Simulation summary

crystal & space group & case & experiment & functional & remark & result \\
\hline
Ba2PoMnO6 & Fm-3m & (110) surface, 5.8 Å film & - & HSE & not the ground state & largest local spin magnetic moment μ$_{spin}$ 2.556 μ_B \\
Ga2B4As3Sb3 & P3m1 & neutral As vacancy (next to 1 B), 36-atom cell & - & r²SCAN & - & largest local spin magnetic moment μ$_{spin}$ 0.323 μ_B \\
monoclinic Cr$_2$GaKO$_8$ & C2/m & neutral $\mathrm{K_{i}}$ defect, 36 atoms per supercell & - & HSE & doubtful: differences from other cells or methods may come from unequal k-meshes, smearings or other settings & largest local spin magnetic moment μ$_{spin}$ 0.695 μ_B \\
CoC4N2H8O4 & C2/m & sheet, 2 layers & - & HISS & - & largest local spin magnetic moment μ$_{spin}$ 2.721 μ_B \\
monoclinic PS$_4$V & C2/m & 2D sheet, 1 monolayer & - & HSE12s & - & largest local spin magnetic moment μ$_{spin}$ 1.866 μ_B \\
tetragonal NiO$_4$Ta(100) slab & I4$_1$md & 9.8 Å thin film & - & HSE & doubtful: two programs disagree under PBEsol & largest local spin magnetic moment μ$_{spin}$ 1.712 μ_B \\
tetragonal Co$_3$Fe$_5$Pd$_2$(101) slab & P4/mmm & 8.1 Å thin film & - & GGA-PBEsol & doubtful: the result may have an error that comes from the set-up or the analysis & largest local spin magnetic moment μ$_{spin}$ 3.115 μ_B \\
orthorhombic AsFeO$_4$ & Pmn2$_1$ & - & AsFeO4 (P21/c): ordered moment 4.01 μB (for Fe, 4.2 K, time-of-flight neutron powder diffraction) & vdW-DF2 & not the ground state & largest local spin magnetic moment μ$_{spin}$ 3.970 μ_B \\
monoclinic O$_6$Ta$_2$V(010) slab & C2/m & 7.4 Å thin film & - & r2SCAN+rVV10 & - & largest local spin magnetic moment μ$_{spin}$ 2.337 μ_B \\
α-Sn & - & $\mathrm{Co_{Sn}}$ defect, site fraction 1/32 & - & HSE & - & largest local spin magnetic moment μ$_{spin}$ 2.293 μ_B \\
tetragonal Li$_3$O$_4$U(100) slab & I4/mmm & 6.7 Å thin film & - & PBEsol+U+SOC & doubtful & largest local spin magnetic moment μ$_{spin}$ 0.796 μ_B; largest magnitude of the atomic orbital moment μ$_L$ 1.379 μ_B \\
alpha-Cu$_3$O$_8$V$_2$ & P$\bar{1}$ & - & - & r2SCAN+rVV10 & - & largest local spin magnetic moment μ$_{spin}$ 0.689 μ_B \\
ThCrS3 & Pnma & (001) surface, 11.7 Å film & - & TM & not the ground state & largest local spin magnetic moment μ$_{spin}$ 3.268 μ_B \\
LiO$_6$Si$_2$V pyroxene(110) slab & - & 12.5 Å thin film & - & rVV10 & - & largest local spin magnetic moment μ$_{spin}$ 1.856 μ_B \\
orthorhombic SeSnSrTe & Pmm2 & neutral $\mathrm{Sn_{Te}}$ defect, 32 atoms per supercell & - & HSE & - & largest local spin magnetic moment μ$_{spin}$ 0.485 μ_B \\
TlCrOsO6 & P312 & (11-20) surface, 10.2 Å film & - & r²SCAN & - & largest local spin magnetic moment μ$_{spin}$ 2.244 μ_B \\